Simulation summary

In₂O₅V (Cmcm)
functional: DFT (r2SCAN)
lattice constant a: 3.789 Å
lattice constant b: 10.73 Å
lattice constant c: 10.34 Å
density: 5.696 g/cm³
mean distance to the nearest neighbour: 1.956 Å
shortest distance between two atoms: 1.828 Å
experiment: In2O5V (Pnma): density = 6.52 g/cm³ (single crystal, measured density)

MgAg2SiTe4 (I-42m), (100) surface, 9.4 Å film
functional: hybrid DFT (HSE06)
remark: doubtful: the cells may differ in a second way, such as a distortion that only some of them made, so their differences needn't come from the stated change
surface energy: 0.5 J/m2

CuLa₃ (Pnma)
functional: MACE-MPA-0 (machine-learned potential)
volume: 31 Å³/atom

GeMnY (Pnma)
functional: DFT (PBEsol)
lattice constant a: 6.945 Å
lattice constant b: 4.081 Å
lattice constant c: 7.815 Å
experiment: a = 7.043, b = 4.107, c = 8.17 Å (diffraction, on the paper's own axes)

Au₂GaZr(110) slab (Fm3̄m), 11.6 Å thick film
functional: hybrid DFT (HSE06)
density of states within about 0.2 eV of the Fermi level: 0.416 states/eV per atom

CdHg₃S₂Te₂ (Amm2), neutral antisite Hg on the Cd sublattice, 32 atoms/cell
functional: HISS+SOC
computed widest gap near the Fermi level: 0.229 eV
computed gap between filled and empty levels: 0.229 eV

Ge₄LaRh₆ (P6̄m2), Si-on-Ge substitution (9-fold site), with 8.33% silicon
functional: hybrid DFT (HSE06)
density of states within about 0.4 eV of the Fermi level: 0.284 states/eV per atom

GeLu₂O₇Si (Cm), Sn-on-Si substitution, 1 of 4 replaced
functional: DFT (r2SCAN)
computed widest gap near the Fermi level: 4.455 eV
computed gap between filled and empty levels: 4.455 eV

LaYAu4, (101) film, about 10 Å thick, with Pd for the outermost Au
functional: HSEsol+SOC
density of states within about 0.2 eV of the Fermi level: 0.397 states/eV per atom

trigonal BaSi2 (P-3m1)
functional: DFT (r2SCAN)
energy of formation: -0.4 eV/atom
experiment: BaSi2 (Pnma): formation enthalpy = -36.6 kcal/mol, or -0.529 eV/atom (298 K)

Ga₂In₂Mg(100) slab (P4/mbm), 10.8 Å thick film
functional: hybrid DFT (HSE06)
remark: doubtful: it includes the strain energy of another functional's geometry
surface energy: 0.6 J/m2

AsCdSbSn (Cc), Ag-on-Cd substitution, 1 of 8 replaced
functional: AM05
computed gap between filled and empty levels: 0.000 eV

In2Ga2STe5 (Cm), (010) surface, 4.2 Å film
functional: hybrid DFT (HSE06)
surface energy: 0.2 J/m2

Co₄FePd₃Pt₂ (Pmmm)
functional: PET-OMat-S (machine-learned potential)
shear modulus (Hill average): 84.75 GPa
Young's modulus (Hill average): 211.1 GPa
highest zone-centre vibration of the computed cell: 222.5 cm⁻¹
energy of mixing from FeCo4Pt5 and FeCo4Pd5 in the Pmmm structure: -5.658 meV/atom
Poisson's ratio (Hill average): 0.245
longitudinal speed of sound in a polycrystal: 4.511 km/s

Au₃Ni₄(101) slab (I4/mmm), 8.2 Å thick film
functional: DFT (PBEsol)
surface energy: 1.7 J/m2

Hf2Ta2V3C7 (R3m)
functional: DFT (r2SCAN)
lattice constant a: 3.110 Å
lattice constant c: 52.91 Å

AuNi₄Sc (F4̄3m), Zn-on-Ni substitution, with 25% zinc
functional: hybrid DFT (HSE06)
density of states within about 0.4 eV of the Fermi level: 0.395 states/eV per atom

MgTe (P4₂/mnm)
functional: DFT (PBEsol)
energy of formation: -0.8 eV/atom
experiment: MgTe (phase not stated): formation enthalpy = -1.08 eV/atom (298 K)

beta-W-type InNb₃, Ga-on-Nb substitution, 1 of 24 replaced
functional: DFT (PBEsol)
density of states within about 0.4 eV of the Fermi level: 1.080 states/eV per atom

Ba₂MnOS₅Sr (I4mm)
functional: PBEsol+DMFT
largest lasting moment of a d shell in the paramagnet: 2.890 μB
largest instantaneous moment of a d shell: 3.170 μB

Co₃Pd(100) slab (I4/mmm), 3.6 Å thick film
functional: DFT (r2SCAN)
surface energy: 2.1 J/m2

In₃ScSe₆Y₂(010) slab (C2/m), 18.0 Å thick film
functional: hybrid DFT (HSE06)
computed band gap: 1.2 eV

TiMo3S7Se (Pm), neutral S-on-Mo antisite (next to 5 S and 1 Se), 24-atom cell
functional: mBEEF
density of states within about 0.4 eV of the Fermi level: 0.375 states/eV per atom

AgGaSr₂ (Amm2)
functional: DFT (PBEsol)
density of states within about 0.4 eV of the Fermi level: 0.789 states/eV per atom

BiCa₂F(100) slab (P4/nmm), 11.6 Å thick film
functional: HSEsol+SOC
ionization energy: 3.1 eV

Nb6WC2N5 (P1), neutral N-on-C antisite (next to 6 Nb), 28-atom cell, from the pure elements
functional: hybrid DFT (HSE06)
remark: doubtful: it includes the strain energy of another functional's geometry
defect formation energy: -2.1 eV

ZrNiAl-type LaPdSn(101̄0) slab, 13.1 Å thick film
functional: DFT (PBEsol)
work function: 2.8 eV

MgSnSb2 (I-42d), Si substituting for Sn, 1 in 10
functional: B1WC
computed widest gap near the Fermi level: 1.342 eV
computed gap between filled and empty levels: 1.342 eV

Zr3Ti2S10 (C2/m), sheet, 1 layer
functional: MS1
computed band gap: 1.0 eV

Ru4GeSi3 (P4/mmm), Ga substituting for Ge, 1 in 4
functional: r²SCAN+SOC
remark: doubtful
substitution energy: -0.6 eV

AgCuIn₈Ni₂(110) slab (P422), 9.3 Å thick film
functional: HISS
computed band gap: 0.0 eV

Al₃CoCu₂(112̄0) slab (P3m1), 5.4 Å thick film
functional: r²SCAN+rVV10
net moment: 0.2 μB/atom